DFT results

DFT (r2SCAN) run on tetragonal thallium monosulfide in I4/mcm finished: cell volume per atom = 26.8 Å3/atom; vs experimental value: volume 25.76 Å³/atom (diffraction)
r2SCAN0 run on perovskite potassium cobalt fluoride in Pm-3m (remark: in its own antiferromagnetic order) finished: net magnetization = 0.00 μB/atom
r2SCAN with independent particles and r2SCAN's gap run on rock-salt MgS in Fm-3m, on the r2SCAN structure finished: ε∞ = 5.15; vs experimental value: electronic permittivity 5.11 (rock-salt)
r2SCANh run on orthorhombic rubidium tetrachlorocuprate (Rb2CuCl4) in Cmce finished: heat of formation = -1.66 eV atom⁻¹
B3LYP run on alpha-tantalum hemicarbide finished: cell length a = 3.138 angstrom, c lattice constant = 4.957 angstrom; vs experimental value: a = 3.103, c = 4.938 Å (experimental value quoted from Bowman)
DFT (r2SCAN) run on orthorhombic bismuth zinc oxyborate (Bi2ZnB2O7) in Pba2, structure relaxed with r2SCAN+rVV10 finished: ε∞ = 4.30
MS2 run on pyrite-type ruthenium diselenide finished: cell length a = 5.946 angstrom; vs experimental value: a = 5.92 Å (C2 (pyrite type))
HSEsol run on tetragonal tungsten oxytetrachloride (WOCl4) in I4 finished: cell volume per atom = 25.9 Å3/atom; vs experimental value: volume 23.94 Å³/atom (diffraction)
B3LYP run on orthorhombic sodium nitrite (NaNO2) in Imm2 finished: cell length a = 3.607 angstrom, cell length b = 5.415 angstrom, c lattice constant = 5.596 angstrom; vs experimental value: a = 3.518, b = 5.382, c = 5.535 Å (120 K, on the paper's own axes)
PBE+D3 run on orthorhombic ZnSm2BaO5 in Pnma (remark: 4f levels left out) finished: calculated bandgap = 3.05 eV
HSEsol run on rutile-type cobalt(II) fluoride finished: spin moment of cobalt = 2.63 μ_B; vs experimental value: ordered moment 2.57 μB (for Co, at a low temperature)
r2SCAN+D3 run on hexagonal chromium monohydride in P63/mmc finished: cell length a = 2.788 angstrom, c lattice constant = 4.494 angstrom; vs experimental value: a = 2.727 Å (hcp)
hybrid DFT (HSE06) run on orthorhombic barium zinc oxysulfide (BaZnOS) in Cmcm finished: cell length b = 12.941 angstrom, c lattice constant = 6.126 angstrom; vs experimental value: a = 3.962, b = 12.854, c = 6.117 Å (240 K, diffraction, on the paper's own axes)
hybrid DFT (HSE06) run on hcp thulium (remark: 4f moments left out) finished: spin moment of thulium = 0.37 μ_B; vs experimental value: ordered moment 7 μB (hexagonal, for Tm, neutron diffraction)
revTPSS run on rock-salt barium telluride in Fm-3m finished: heat of formation = -1.91 eV atom⁻¹; vs experimental value: formation enthalpy -269.6 kJ/mol
AM05 run on vacancy-ordered double perovskite Cs2SnBr6 in Fm-3m finished: cell length a = 11.168 angstrom; vs experimental value: a = 10.79 Å (J1_1 (K2PtCl6 type), diffraction)